Computed values

Mn2FeZnC in P4/mmm
functional: MACE-MPA-0 (machine-learned potential)
remark: without LO-TO splitting
highest Γ-point phonon frequency: 683 1/cm

tetragonal Al$_5$As$_2$Sb$_3$ in I-4m2
functional: DFT-PBEsol
remark: without LO-TO splitting
highest Γ-point phonon frequency: 352 1/cm

hexagonal ZrMoN$_2$ in P-6m2
functional: DFT-PBEsol
remark: without LO-TO splitting
highest Γ-point phonon frequency: 610 1/cm

orthorhombic In$_2$GaAs$_3$ in Imm2, keeping the In$_2$GaP$_3$ lattice
functional: PET-MAD-S 1.6 (machine-learned potential)
remark: without LO-TO splitting
highest Γ-point phonon frequency: 287 1/cm

fluorite-type CoSi$_2$ in Fm-3m, +2% strain along the [111] axis, no transverse cell relaxation
functional: SevenNet-0 (machine-learned potential)
remark: without LO-TO splitting
highest Γ-point phonon frequency: 297 1/cm

tetragonal HfTaC$_2$ in P4/mmm
functional: rev-vdW-DF2
remark: without LO-TO splitting
highest Γ-point phonon frequency: 639 1/cm

tetragonal PbGeC$_2$ in P-4m2
functional: optB88-vdW
remark: without LO-TO splitting
highest Γ-point phonon frequency: 606 1/cm

orthorhombic In$_2$GaAl$_4$N$_7$ in Imm2
functional: PET-OMAD-S (machine-learned potential)
remark: without LO-TO splitting
highest Γ-point phonon frequency: 767 1/cm

delafossite CuInO$_2$ in R-3m
functional: DFT-PBEsol
remark: without LO-TO splitting
highest Γ-point phonon frequency: 656 1/cm
measured: highest zone-centre phonon = 678 cm⁻¹ (3-layer polytype, powder, Raman)

rhombohedral Co$_4$SiGe$_3$ in R3
functional: DFT (r2SCAN)
remark: without LO-TO splitting
highest Γ-point phonon frequency: 395 1/cm

SbGaAs2 in Cm
functional: MACE-MPA-0 (machine-learned potential)
remark: without LO-TO splitting
highest Γ-point phonon frequency: 240 1/cm

cubic BaCaZr$_2$O$_6$ in Fm-3m
functional: DFT-PBEsol
remark: without LO-TO splitting
highest Γ-point phonon frequency: 835 1/cm